[SevenNet-0 (machine-learned potential)] Mn2Nb2TaSc [Imm2, No. 44] (remark: without LO-TO splitting): highest optical phonon frequency at Γ = 249 cm⁻¹
[GGA-PBEsol] ordered WGe0.5Si1.5 [P2/m, No. 10]: electronic DOS in a window of about ±0.4 eV centered on the Fermi energy = 0.161 states/eV per atom
[MACE-MPA-0 (machine-learned potential)] Cu2MoTi [P4mm, No. 99] (remark: without LO-TO splitting): highest optical phonon frequency at Γ = 255 cm⁻¹
[MS2] CrSSe, sheet, same cell size and shape as VSSe: electronic DOS in a window of about ±0.2 eV centered on the Fermi energy = 0.497 states/eV per atom, spin polarisation in the vicinity of the Fermi level = 68.72 %, highest spin magnetic moment among all atomic sites = 2.404 μB
[GGA-PBEsol] La2TiFeO6 [R-3]: unit cell dimension a = 5.599 Å, cell parameter along the c axis = 13.25 Å, mass density = 6.613 g/cm³, nearest-neighbor distance averaged over all atoms = 2.052 Å, smallest first-neighbour distance of titanium = 1.957 Å, maximum first-shell bond length around titanium = 1.957 Å
[MACE-MPA-0 (machine-learned potential)] beta-SbO2 [C2/c]: V/N = 14 Å^3/atom; vs experiment: volume 12.66 Å³/atom (diffraction)
[PBE0@PBE] ordered Sn0.5Ge0.5HfO3, sheet: theoretical energy band gap = 5.1 eV
[bond-order (force field)] ordered CdSe0.5Te0.5 [P3m1, No. 156], biaxial ε_∥ = +1.5%, (0001) plane (remark: without LO-TO splitting): highest optical phonon frequency at Γ = 211 cm⁻¹
[DFT-LDA] ordered In0.5Ga0.5Sb [P3m1, No. 156]: V/N = 31 Å^3/atom
[MACE-MPA-0 (machine-learned potential)] Sn6C5Ge [P31m]: elastic constant C44 = 38.58 GPa, Poisson's ratio (Hill) = 0.326, estimated Vickers hardness (empirical correlation) = 6.499 GPa, polycrystalline longitudinal sound velocity = 5.082 km/s, speed of sound (shear waves, polycrystal) = 2.582 km/s, Debye temperature derived from elastic moduli = 328.1 K
[PBE0@PBE] HfSnO3 [R-3, No. 148], biaxial ε_∥ = -1.5%, (0001) plane: theoretical minimum vertical band gap = 4.847 eV
[GGA-PBEsol] ordered K0.5Li0.5NbO3 [R3m, No. 160], biaxial ε_∥ = -0.8%, (0001) plane (remark: doubtful): hole effective mass m_h* harmonically averaged over directions = 2.043 m₀
[GGA-PBE] Ti3AlC2 (titanium aluminum carbide 312) [P63/mmc, No. 194]: ΔH_f = -0.8 eV/atom
[GGA-PBEsol] AlZn [Cm, No. 8]: V/N = 15 Å^3/atom
[GGA-PBEsol] ordered Sn0.5Si0.5C [P-4m2, No. 115], biaxial ε_∥ = -3%, (110) plane: strain energy = 23.73 meV/atom, average in-plane stress (tensile positive) = -10.17 GPa
[GGA-PBE] ordered Ga0.25Al0.75P0.25As0.75 [Cm, No. 8], uniaxial [010] strain of +1.6%: V/N = 23 Å^3/atom
[EAM (force field)] AlNiTiCo [Pmmm, No. 47] (remark: without LO-TO splitting): highest optical phonon frequency at Γ = 316 cm⁻¹
[r²SCAN] L12-ordered Au3Ag: avg. Fermi velocity v_F = 10.71 10⁵ m/s
[PET-OMAD-S (machine-learned potential)] SrTiO3 [Amm2]: V/N = 12 Å^3/atom; vs experiment: SrTiO3 (Pm-3m): volume 11.91 Å³/atom (diffraction)
[r²SCAN] NaBaZrBiO6 [F-43m]: theoretical energy band gap = 2.2 eV
[SevenNet-0 (machine-learned potential)] Zn3V [Pm-3m, No. 221], biaxial ε_∥ = -4.5%, (001) plane: V/N = 14 Å^3/atom; vs experiment: unstrained Zn3V (Pm-3m): volume 14.24 Å³/atom (diffraction)
[r²SCAN] ordered Sn0.5Ge0.5 [I-4m2, No. 119], uniaxial [110] strain of -1%: V/N = 23 Å^3/atom
[GGA-PBE] ordered SrTi0.5Zr0.5S3 [P4/mmm, No. 123] (remark: doubtful: it includes the strain energy of another functional's geometry): ΔH_f = -1.6 eV/atom
[GGA-PBEsol] SiO2 (silicon dioxide) [Fddd, No. 70], +1% biaxial strain in (001), no Poisson relaxation: nearest-neighbor distance averaged over all atoms = 1.623 Å, smallest first-neighbour distance of silicon = 1.619 Å, maximum first-shell bond length around silicon = 1.631 Å